First-principles data

Th2Ag (I4/mcm); PET-OMat-S (machine-learned potential) (remark: without LO-TO splitting); highest phonon wavenumber at q = 0 (without LO–TO splitting): 151 cm-1
Ca2ZrTiO6 (#38); DFT-PBE (remark: without LO-TO splitting); highest phonon wavenumber at q = 0 (without LO–TO splitting): 795 cm-1
BaAl2HfO6 (#123); MACE-MPA-0 (machine-learned potential) (remark: without LO-TO splitting); highest phonon wavenumber at q = 0 (without LO–TO splitting): 842 cm-1
MoS2, free-standing 2D crystal, -1.2% biaxial strain in its plane; PET-OMat-S (machine-learned potential) (remark: without LO-TO splitting); highest phonon wavenumber at q = 0 (without LO–TO splitting): 465 cm-1
Cs3BiSbCl9 (#156); PET-OMat-S (machine-learned potential) (remark: without LO-TO splitting); highest phonon wavenumber at q = 0 (without LO–TO splitting): 289 cm-1
MnTa2NbO8 (#44); PET-OMat-S (machine-learned potential) (remark: not the ground state; without LO-TO splitting); highest phonon wavenumber at q = 0 (without LO–TO splitting): 791 cm-1
ordered W0.5Mo0.5 (#65), +2% biaxial strain in the (100) plane; DFT-PBE (remark: without LO-TO splitting); highest phonon wavenumber at q = 0 (without LO–TO splitting): 215 cm-1
CuMnV2Se7 (#5); PET-OMat-S (machine-learned potential) (remark: without LO-TO splitting); highest phonon wavenumber at q = 0 (without LO–TO splitting): 296 cm-1
hieratite (K2SiF6); DFT-PBEsol (remark: without LO-TO splitting); highest phonon wavenumber at q = 0 (without LO–TO splitting): 717 cm-1; vs observed: highest zone-centre phonon = 740 cm⁻¹ (powder, infrared absorption in Nujol mull)
wurtzite BP (P63mc), at 10 GPa; DFT-PBEsol (remark: without LO-TO splitting); highest phonon wavenumber at q = 0 (without LO–TO splitting): 852 cm-1; vs observed: BP (zinc blende, F-43m) at ambient pressure: highest zone-centre phonon = 794 cm⁻¹ (300 K, Raman scattering)
ordered GeS0.5Se0.5 (#166), at 2 GPa; PET-OMAD-S (machine-learned potential) (remark: without LO-TO splitting); highest phonon wavenumber at q = 0 (without LO–TO splitting): 195 cm-1
MgNbMo2 (#10); DFT-PBEsol (remark: without LO-TO splitting); highest phonon wavenumber at q = 0 (without LO–TO splitting): 352 cm-1
AlN (#225); DFT-PBEsol (remark: without LO-TO splitting); highest phonon wavenumber at q = 0 (without LO–TO splitting): 466 cm-1; vs observed: AlN (F-43m): highest zone-centre phonon = 646 cm⁻¹ (film, infrared spectroscopic ellipsometry)
Mg2CrWO8 (Amm2); CHGNet 0.3.0 (machine-learned potential) (remark: without LO-TO splitting); highest phonon wavenumber at q = 0 (without LO–TO splitting): 880 cm-1
B2 NiAl (Pm-3m); DFT-PBEsol (remark: without LO-TO splitting); highest phonon wavenumber at q = 0 (without LO–TO splitting): 303 cm-1
GaVO4 (#65); PET-MAD-S 1.6 (machine-learned potential) (remark: without LO-TO splitting); highest phonon wavenumber at q = 0 (without LO–TO splitting): 808 cm-1